* orthorhombic SiS$_2$: optB88-vdW V/N 24.3 Å3/atom [expt.: volume 24.96 Å³/atom (diffraction)]
* wurtzite GaN (space group P63mc): DFT (PBEsol) lowest zone-centre optic mode frequency (negative when imaginary) 133.6 cm^-1
* Al$_3$AsSb$_2$ (space group Imm2, No. 44): DFT (PBE) (remark: without LO-TO splitting) highest optical phonon frequency at Γ 332 cm^-1
* VO$_2$ (space group I4$_1$/a, No. 88), on the lattice of NbO2: r2SCAN meta-GGA net magnetization 0.33 μB per atom
* ZnHgSSe (space group R3m, No. 160): MACE-MPA-0 (machine-learned potential) elastic constant C$_{44}$ 16.06 GPa, Poisson's ratio (Voigt–Reuss–Hill average) 0.337, longitudinal wave velocity of the polycrystalline aggregate 3.555 km s⁻¹, v$_t$ (polycrystal) 1.762 km s⁻¹, Debye temperature derived from elastic moduli 200.5 K
* theta-Al$_2$O$_3$: DFT (PBEsol) V/N 9.4 Å3/atom [expt.: volume 9.37 Å³/atom (diffraction)]
* Zr$_2$SSe$_3$ (space group P-3m1, No. 164): GFN1-xTB (tight binding) (remark: doubtful: it relaxed to a cell whose proportions differ from the given one's by over 8%; without LO-TO splitting) highest optical phonon frequency at Γ 285 cm^-1
* Cd$_5$Hg$_3$Te$_8$ (space group Pm, No. 6), Pm order with 33% unlike pairs: vdW-DF-cx (remark: doubtful: it includes the strain energy of another functional's geometry) formation energy from the elements -0.23 eV atom⁻¹
* ScYAl$_2$O$_6$ (space group R3, No. 146): MACE-MPA-0 (machine-learned potential) (remark: without LO-TO splitting) highest optical phonon frequency at Γ 675 cm^-1
* CrFeCN (space group P3m1), -2.4% biaxial strain in the (0001) plane, other dimensions held: DFT-LDA net magnetization 0.53 μB per atom
* InAl$_5$Sb$_6$ (space group P31m, No. 157): RPBE calculated VBM–CBM gap 0.83 eV
* BaSnO$_2$ (space group P4mm, No. 99), on the lattice of PbSnO2: DFT (PBEsol) calculated E$_g$^dir 1.407 eV
* YBiAl$_2$O$_6$ (space group I-42m, No. 121): DFT (PBE) lowest zone-centre optic mode frequency (negative when imaginary) -155.9 cm^-1
* WTiGe$_2$ (space group Pmm2, No. 25), -1.5% uniaxial strain along [001]: WC density of states within about 0.2 eV of the Fermi energy 0.427 states/eV per atom, Fermi velocity averaged over the Fermi surface 5.730 10⁵ m/s
* Ba2HfZrSe6 (space group P-3m1): SevenNet-l3i5 (machine-learned potential) (remark: without LO-TO splitting) highest optical phonon frequency at Γ 234 cm^-1
* NaH2OCl (space group Cmcm), at 3 GPa: DFT (PBE) calculated VBM–CBM gap 5.59 eV